CaLaAuGa in F-43m, no. 216; DFT (r2SCAN); wavenumber of the lowest-lying optical phonon at the Brillouin zone centre (negative if imaginary): 58.57 1/cm
Ti3InZn2 in P4/mmm, no. 123; DFT (r2SCAN); formation enthalpy: -0.2 eV/atom
2H-WS2 in P63/mmc, +0.75% uniaxial strain along [11-20]; r2SCAN+rVV10; average volume per atom: 18 Å3/atom [expt.: unstrained WS2 (P63/mmc): volume = 17.68 Å³/atom (diffraction)]
zircon-type ZrSiO4; DFT (r2SCAN); formation enthalpy: -3.5 eV/atom [expt.: formation enthalpy = -2033.4 kJ/mol (zircon)]